Calculated properties

When In4BP4As (space group Imm2, orthorhombic) is calculated with MACE-MPA-0 (machine-learned potential), the min. optical phonon freq. at Γ (imag. as negative) is 35.22 cm⁻¹.
When VMoGe4 (space group Pmc21) is calculated with GGA-PBEsol, the volume per atom is 15.2 Å³ per atom.
When Sn2Ba3 (space group P4_32_12, tetragonal) (+0.5% strain applied along the [001] axis) is calculated with LDA (remark: doubtful: the k-points may have missed a band edge, or a crossing of bands), the computed bandgap energy is 0.46 eV.
We ran optB88-vdW on Co2NiSi6 (space group P-3m1) (at 2 GPa) and found that its D(E) averaged from about 0.2 eV below to about 0.2 eV above EF is 0.231 states/eV per atom.
When beta-Mg3As2 is calculated with PBEsol+D3(BJ), the volume per atom is 20.1 Å³ per atom. When Mg3As2 (Pn-3m) is measured, the volume is 22.70 Å³/atom (diffraction).
When PbMgLi2 (space group P6_3/mmc, hexagonal) ((10-10)-plane biaxial strain: +1.2%) is calculated with GGA-PBEsol, the volume per atom is 22.5 Å³ per atom. Experimentally, unstrained PbMgLi2 (Fm-3m) has a volume of 19.49 Å³/atom (diffraction).
We ran GGA-PBEsol on Zn3Mg4O7 (space group R-3m, rhombohedral) (+2.25% strain applied along the [0001] axis) and found that its direction-averaged hole mass mh (harmonic mean) is 1.096 m_e, its energy relative to the unstrained structure is 4.068 meV atom⁻¹ and its σ (uniaxial, tension positive) is 6.349 GPa.
When ordered Na0.5Li0.5GaTe2 (space group P-42_1m, tetragonal) is calculated with GGA-PBEsol, the energy relative to the ordered I-4 structure is 105.8 meV atom⁻¹.
We ran GGA-PBEsol on Sr2Cu3O4Cl2 (space group I4/mmm) (remark: doubtful) and found that its D(E) averaged from about 0.4 eV below to about 0.4 eV above EF is 0.249 states/eV per atom and its maximum spin magnetic moment on a single atom is 0.453 μ_B. Experiment gives it an ordered moment of 0.8 μB (single crystal, for Cu, 10 K, neutron diffraction).
When ordered AgMg0.5Hg0.5AsS3 (space group P1, triclinic) is calculated with HSE06@PBE, the computed smallest direct gap is 2.565 eV.
When chalcopyrite InCuSe2 (+1.5% strain applied along the [110] axis) is calculated with GGA-PBE, the volume per atom is 25.6 Å³ per atom. Measurements on unstrained InCuSe2 (I-42d) find a volume of 24.30 Å³/atom (293 K, diffraction).
We ran GGA-PBEsol on TaLaN2O (space group Fmmm, orthorhombic) (-2% strain applied along the [010] axis) and found that its computed smallest direct gap is 0.825 eV. When unstrained TaLaN2O (alloy, Imma) is measured, the band gap is 2.0 eV (optical measurement).
We ran LDA on AlB3P4 (space group C2/m) (remark: doubtful: it includes the strain energy of another functional's geometry) and found that its formation enthalpy is 0.07 eV atom⁻¹.
We ran SevenNet-0 (machine-learned potential) on Al2TiLuO6 (space group P4/mmm, tetragonal) and found that its min. optical phonon freq. at Γ (imag. as negative) is -341.8 cm⁻¹.
When ordered PdSn0.5Ge0.5 (space group Pmn2_1, orthorhombic) is calculated with r²SCAN, the lattice parameter a is 3.630 Å, the b lattice parameter is 6.155 Å, the cell length c is 6.371 Å, the ρ is 9.431 g cm⁻³, the mean nearest-neighbour (NN) spacing is 2.579 Å and the shortest Sn–X distance (X in the first shell) is 2.677 Å.
We ran rVV10 on Sn4S2TeSe (space group Pm) and found that its average electron effective mass is 0.34 m_e.
When SnZrMg2O6 (space group Fm-3m, cubic) is calculated with rigid-ion Morse (force field) (remark: without LO-TO splitting), the ω_max(Γ) is 1008 cm⁻¹.
When ordered Ta0.8Nb0.2N (space group Amm2, orthorhombic) is calculated with GGA-PBE, the D(E) averaged from about 0.2 eV below to about 0.2 eV above EF is 0.041 states/eV per atom.
When Al2LuLaO6 (space group I-42m, tetragonal) (+1% strain applied along the [110] axis) is calculated with GGA-PBEsol (remark: doubtful), the direction-averaged hole mass mh (harmonic mean) is 1.070 m_e.
We ran r²SCAN+D3(BJ) on AlGa5N6 (space group R3, rhombohedral) and found that its direction-averaged hole mass mh (harmonic mean) is 0.497 m_e.
We ran r²SCAN on Al2RuBiSe6 (space group R3, rhombohedral) (5 GPa) and found that its D(E) averaged from about 0.2 eV below to about 0.2 eV above EF is 0.430 states/eV per atom.
We ran SevenNet-0 (machine-learned potential) on Mn3NiCu2Al6 (space group P2/m) and found that its volume per atom is 12.9 Å³ per atom.
We ran GGA-PBE on Ge2AlTaO6 (space group Fm-3m) (remark: doubtful: it includes the strain energy of another functional's geometry) and found that its formation enthalpy is -1.89 eV atom⁻¹.
When inverse Heusler Mn2CoAl (space group F-43m) (+2.4% biaxial strain in the (001) plane) is calculated with MACE-MPA-0 (machine-learned potential), the volume per atom is 12.0 Å³ per atom.